1. trigonal HfNbS4 [P-3m1, no. 164], uniaxial strain ∥ [1-100]: +2.4%: rVV10 volume 22 Å³/atom
2. orthorhombic GaAl4PAs4 [Imm2, no. 44]: DFT (r2SCAN) hole mass (harmonic mean over directions) 0.262 m_e
3. orthorhombic PtTeSe [Pmn21, no. 31]: DFT (r2SCAN) volume 23 Å³/atom
4. NaCl-type cadmium monosulfide, biaxial ε∥ = -3%, (110) plane: DFT (r2SCAN) volume 20 Å³/atom [expt.: unstrained CdS (F-43m): volume = 24.81 Å³/atom (diffraction)]